| Formula | Symmetry | expt. | Theory | Result |
|---|---|---|---|---|
| orthorhombic PdS2 | Pbca | formation enthalpy = -19.4 kcal/mol (298 K) | rVV10 | formation energy -0.30 eV per atom |
| orthorhombic GeS2 | Fdd2 | volume = 24.82 Å³/atom (diffraction) | BEEF-vdW | volume 27.9 Å³ per atom |